First-principles data

Formula; Space group; System; Theory; Remark; Result; experimental value
CSi5; I-4m2; +2.25% shear strain between [100] and [001]; PET-OMat-S (machine-learned potential); -; "energy relative to the unstrained structure 2.260 meV/atom; shear stress σ_s 1.887 GPa"; -
CdZnS2; P3m1; -; DFT (PBE); -; "density ρ 4.364 g/cc; ⟨d_NN⟩ 2.411 Å; a 4.006 Å; cell length c 6.624 Å; mean distance between the zinc site and the 4 closest atoms 2.404 Å"; -
V6AlSb; Pm-3; -; PET-OMAD-S (machine-learned potential); -; V/N 14.0 A^3/atom; -
tetragonal In2Ba3O6; I4/mmm; -; DFT (PBEsol); -; harmonic mean of the directional hole effective masses 0.917 m0; -
Se; P3121; -; vdW-DF2; -; V/N 31.0 A^3/atom; volume 27.10 Å³/atom (diffraction)
hexagonal SiO2; P6222; +1.5% equibiaxial strain in (10-10); DFT (PBE); doubtful; harmonic mean of the directional hole effective masses 3.106 m0; -
hexagonal ZrHf; P-6m2; +1% equibiaxial strain in (0001); DFT (PBEsol); -; softest optical mode frequency at q = 0 (negative if unstable) 83.25 1/cm; -
trigonal AlNbN2; P-3m1; +1.2% equibiaxial strain in (0001); DFT-LDA; -; "mean density of states in a window of roughly ±0.2 eV centred on E_F 0.269 states/eV per atom; energy relative to the unstrained structure 5.458 meV/atom; average in-plane normal stress (+ tensile, − compressive) 7.744 GPa"; -
Pb2NbZrO6; Fm-3m; +1.5% uniaxial strain along [110]; DFT (PBE); -; calculated electronic band gap 0.00 eV; -
Cd2Mn3O8; C2/m; +3% biaxial strain in the (010) plane; PET-OMat-S (machine-learned potential); -; V/N 12.4 A^3/atom; unstrained Cd2Mn3O8 (C2/m): volume 11.22 Å³/atom (diffraction)
orthorhombic TiHfSr2O6; Pmm2; -; DFT (PBEsol); -; electron band mass 1.49 m0; -
hexagonal GeTe; P63/mmc; -; PET-OMat-S (machine-learned potential); doubtful: it includes the strain energy of another functional's geometry; E_f -0.04 eV/atom; GeTe (R3m): formation enthalpy -7.8 kcal/mol (298 K)
BiSbSe4; Cmmm; on the lattice of BiVSe4; DFT (PBEsol); -; mean density of states in a window of roughly ±0.2 eV centred on E_F 0.525 states/eV per atom; -
4H-SiC; -; -; DFT-LDA; -; electron band mass 0.36 m0; electron mass 0.36 m_e (4H, conductivity)
tetragonal SnTiSr2O6; P4/mmm; +1% [100] uniaxial strain; DFT (PBEsol); -; V/N 12.7 A^3/atom; -
orthorhombic PbSn2Si5; Cmm2; -; DFT (PBE); -; mean density of states in a window of roughly ±0.2 eV centred on E_F 0.085 states/eV per atom; -
trigonal Nb2TaC3; P-3m1; -; PET-MAD-S 1.6 (machine-learned potential); -; softest optical mode frequency at q = 0 (negative if unstable) 87.84 1/cm; -
tetragonal Pd3Co3Fe2; P-4m2; -; SevenNet-l3i5 (machine-learned potential); "doubtful: it relaxed to a cell whose proportions differ from the given one's by over 8%; without LO-TO splitting"; highest Γ-point phonon frequency 230 1/cm; -
orthorhombic AlB2N3; Fmm2; -; rev-vdW-DF2; -; "a 2.679 Å; b lattice parameter 6.761 Å; cell length c 14.34 Å; density ρ 2.317 g/cc; ⟨d_NN⟩ 1.497 Å"; -
tetragonal CSi3; P-4m2; -; DFT (PBEsol); -; "density ρ 2.731 g/cc; ⟨d_NN⟩ 2.055 Å; a 3.417 Å; cell length c 5.013 Å; mean distance between the carbon site and the 4 closest atoms 1.981 Å"; -
monoclinic SnMo2TiS8; C2/m; -; DFT (PBE); -; E_f -0.66 eV/atom; -
PbSnSSe; P4/mmm; +1% uniaxial strain along [110]; PET-OMat-S (machine-learned potential); without LO-TO splitting; highest Γ-point phonon frequency 95 1/cm; -
tetragonal Cu3Co3Sb2; P-4m2; -; DFT (PBEsol); -; E_f 0.15 eV/atom; -
orthorhombic TiScN2; Pmmn; -; DFT (PBE); -; V/N 10.5 A^3/atom; -
LiCuTi4S8; F-43m; +2% uniaxial strain along [111], other dimensions held; PET-OMAD-S (machine-learned potential); -; "energy relative to the unstrained structure 2.708 meV/atom; applied uniaxial stress (σ > 0 for tension) 2.452 GPa"; -
Heusler Co2MnSb; -; -; DFT (PBE); -; "mean Fermi velocity ⟨v_F⟩ 5.501 10⁵ m/s; maximum local spin moment 3.429 Bohr magnetons"; -
rhombohedral GaInAl2O6; R3; -1.6% [11-20] uniaxial strain; DFT (PBEsol); -; "energy relative to the unstrained structure 2.502 meV/atom; applied uniaxial stress (σ > 0 for tension) -4.909 GPa"; -
trigonal Cu2AuI3; P3m1; uniaxial [11-20] strain of +2.4%, laterally clamped; GLLB-SC; -; electron band mass 0.14 m0; -
monoclinic Sn3Ge2SiN8; Pm; -; RPBE; doubtful: it includes the strain energy of another functional's geometry; E_f 0.22 eV/atom; -
monoclinic CoGe; -; +2.4% equibiaxial strain in (001); PET-OMAD-S (machine-learned potential); -; V/N 13.2 A^3/atom; -
tetragonal SnCdAu2O4; P4mm; -; LDA+U; -; mean density of states in a window of roughly ±0.2 eV centred on E_F 0.257 states/eV per atom; -
TiRu3Al2; P-3m1; -; PET-OMat-S (machine-learned potential); -; V/N 13.9 A^3/atom; -